DFT results

1. monoclinic Mg$_3$Al$_2$SnO$_8$ (space group Cm, no. 8): r2SCAN cell volume per atom 10.6 Å³ per atom
2. wurtzite boron phosphide (space group P6$_3$mc, no. 186), under biaxial strain of +1% in the (0001) plane, other dimensions fixed: GFN1-xTB (tight binding) theoretical lowest direct bandgap 2.602 eV; vs experiment: BP (F-43m): smallest direct gap = 4.25 eV (film, photo- and electroreflectance)
3. trigonal WPtSe$_2$Te$_2$ (space group P3m1, no. 156): rev-vdW-DF2 (remark: doubtful) lattice parameter c 12.26 Å
4. Sr2BN2Br (space group R-3m): GW (G0W0@PBE) theoretical bandgap 3.95 eV
5. monoclinic KSrFe$_4$As$_4$ (space group C2/m, no. 12), under uniaxial strain of -0.5% in the [001] direction: SevenNet-0 (machine-learned potential) energy relative to the unstrained structure 0.109 meV/atom, σ$_{uniaxial}$ (tensile > 0) -0.372 GPa
6. tetragonal Mg$_2$CdZnO$_4$ (space group P4mm, no. 99): HSE06@PBE theoretical lowest direct bandgap 3.699 eV
7. tetragonal TaHfC$_2$ (space group P4/mmm, no. 123): MACE-MPA-0 (machine-learned potential) frequency of the lowest Γ-point optical mode (negative values denote imaginary frequencies) 140.0 cm-1
8. BaSnO3 (space group Imma), -0.8% uniaxial strain along [001]: PBEsol lattice parameter a 5.848 Å, lattice parameter b 8.268 Å, lattice parameter c 5.805 Å, density ρ 7.196 g/cm^3, mean nearest-neighbour distance 2.221 Å, min. Sn–1NN distance 2.060 Å; vs experiment: unstrained BaSnO3 (cubic perovskite, Pm-3m): density = 7.23 g/cm³ (calculated from measured lattice constant)